{"formula": "CoAuSi2As2", "sg": "R3m, #160", "case": "on the lattice of CoZnSi2As2", "xc": "AM05", "density of states within about 0.2 eV of the Fermi level [states/eV per atom]": 0.526}
{"formula": "LaAu3GaAl", "sg": "P2/m, #10", "xc": "r2SCAN", "density of states within about 0.2 eV of the Fermi level [states/eV per atom]": 0.418}
{"formula": "GeScSbTe4", "sg": "R3m, #160", "xc": "rev-vdW-DF2", "volume [Å³ per atom]": 30.0}
{"formula": "LiLaSnP2", "sg": "Pmmm, #47", "xc": "r2SCAN", "remark": "doubtful: it includes the strain energy of another functional's geometry", "formation energy [eV per atom]": -0.82}
{"formula": "PbSi5C5Sn", "sg": "Cm, #8", "xc": "PET-OMat-S (machine-learned potential)", "remark": "without LO-TO splitting", "highest zone-center phonon frequency [cm⁻¹]": 737}
{"formula": "MgY2NiAg", "sg": "Cmmm, #65", "xc": "BLYP", "remark": "doubtful", "density of states within about 0.2 eV of the Fermi level [states/eV per atom]": 0.722}
{"formula": "PtNiGeSi", "sg": "P21/m, #11", "case": "-1.5% uniaxial strain along [010]", "xc": "r2SCAN", "longest distance from Pt to its first shell of neighbours [Å]": 2.904, "mean transverse strain [%]": 0.535}
{"formula": "EuSrO2", "sg": "P2/m, #10", "case": "+3.6% uniaxial strain along [001]", "xc": "PBE", "net magnetic moment [μB per atom]": 1.75}
{"formula": "Mg2Pb", "sg": "Fm-3m, #225", "experimental value": "volume 26.62 Å³/atom (diffraction)", "xc": "PBEsol", "volume [Å³ per atom]": 26.5}
{"formula": "LiGa3", "sg": "Pm-3m", "case": "on the lattice of LiAl3", "xc": "r²SCAN+D3(BJ)-ATM", "remark": "doubtful", "mean Fermi velocity [10⁵ m/s]": 13.95}
{"formula": "Pb3CdTe4", "sg": "Imma, #74", "case": "-1.6% biaxial strain in the (100) plane", "xc": "PBEsol", "volume [Å³ per atom]": 31.0}
{"formula": "zinc-blende AlP", "sg": "F-43m", "xc": "PBEsol", "mean electron effective mass [electron masses]": 0.32}
{"formula": "SrBrI", "case": "sheet", "xc": "PBE", "remark": "doubtful", "ionization potential [eV]": 6.71}
{"formula": "SiO2", "sg": "Fddd", "case": "+3.6% uniaxial strain along [001]", "experimental value": "unstrained SiO2 (P42/mnm): optical gap 8.75 eV (single crystal, 290 K, optical absorption threshold)", "xc": "HSE06@PBE", "computed smallest direct gap [eV]": 7.434}
{"formula": "VPtSi", "sg": "F-43m, #216", "case": "on the lattice of VNiSi", "xc": "AM05", "computed band gap [eV]": 0.00}
{"formula": "AlN", "case": "+2% uniaxial strain along [0001]", "xc": "PBEsol", "mean electron effective mass [electron masses]": 0.29}
{"formula": "Hf4SSe7", "sg": "Cm", "case": "+1.2% biaxial strain in the (100) plane", "xc": "MACE-MPA-0+D3(BJ) (machine-learned potential)", "energy relative to the unstrained cell [meV/atom]": 2.708, "mean in-plane stress, positive in tension [GPa]": 1.498}
{"formula": "CaSi2", "sg": "I41/amd, #141", "experimental value": "CaSi2 (P-3m1): volume 22.25 Å³/atom (diffraction)", "xc": "CHGNet 0.3.0 (machine-learned potential)", "volume [Å³ per atom]": 20.8}
{"formula": "InB2As3", "sg": "P-6m2", "xc": "PBE+D3(BJ)", "density [g/cm³]": 5.464, "mean distance to the nearest neighbour [Å]": 2.172, "lattice constant a [Å]": 3.411, "lattice constant c [Å]": 21.79, "mean distance from the In site to its first shell of neighbours [Å]": 2.286}
{"formula": "Co3NiSi4", "sg": "R3, #146", "case": "-3% biaxial strain in the (0001) plane", "xc": "WC", "density of states within about 0.2 eV of the Fermi level [states/eV per atom]": 0.407, "energy relative to the unstrained cell [meV/atom]": 28.41, "mean in-plane stress, positive in tension [GPa]": -14.49}
{"formula": "LiPdGa2", "sg": "Fm-3m", "xc": "PBEsol", "lowest optical phonon at the zone centre (negative if imaginary) [cm⁻¹]": 145.9}
{"formula": "ordered InTe0.5Se0.5", "sg": "R3m, #160", "xc": "LDA", "formation energy [eV per atom]": -0.39}
{"formula": "Cd6S3SeTe2", "sg": "P3m1, #156", "case": "-1.5% uniaxial strain along [11-20]", "xc": "PET-OMAD-S (machine-learned potential)", "energy relative to the unstrained cell [meV/atom]": 0.826, "uniaxial stress, positive in tension [GPa]": -0.621}
{"formula": "Y4PO4Cl", "sg": "P2/m, #10", "xc": "MACE-MPA-0 (machine-learned potential)", "formation energy [eV per atom]": -3.10}
{"formula": "Li2Ag3FeF8", "sg": "R-3m", "xc": "PBE+U", "formation energy [eV per atom]": -2.17}
{"formula": "ordered InP0.5As0.5", "sg": "Pmn21, #31", "xc": "GFN1-xTB (tight binding)", "shear modulus (Hill average) [GPa]": 18.77, "Young's modulus (Hill average) [GPa]": 50.95, "Poisson's ratio (Hill average)": 0.357, "Vickers hardness (empirical estimate) [GPa]": 2.834, "longitudinal speed of sound in a polycrystal [km/s]": 4.068, "transverse speed of sound in a polycrystal [km/s]": 1.917}
{"formula": "L11 PtCu", "sg": "R-3m, #166", "case": "-2% uniaxial strain along [0001]", "xc": "MEAM (force field)", "volume [Å³ per atom]": 13.7}
{"formula": "VSiC2", "sg": "P63mc, #186", "case": "on the lattice of WSiC2", "xc": "PBEsol", "density of states within about 0.2 eV of the Fermi level [states/eV per atom]": 0.546}
{"formula": "ordered Ta0.25Nb0.75O2", "sg": "C2/m, #12", "case": "+2% uniaxial strain along [100]", "xc": "PBE", "density of states within about 0.4 eV of the Fermi level [states/eV per atom]": 0.460, "energy relative to the unstrained cell [meV/atom]": 2.403, "uniaxial stress, positive in tension [GPa]": 3.369}
{"formula": "Cr2MnB2", "sg": "Pnnm, #58", "xc": "PBE", "largest spin moment on one atom [μB]": 0.000}
{"formula": "ordered Si0.25Ge0.75", "sg": "R3m, #160", "xc": "GFN1-xTB (tight binding)", "volume [Å³ per atom]": 23.7}
{"formula": "ordered AlP0.4As0.4Sb0.2", "sg": "I-4m2, #119", "case": "on the lattice of Ga5P2As2Sb", "xc": "PBEsol0", "computed band gap [eV]": 2.22}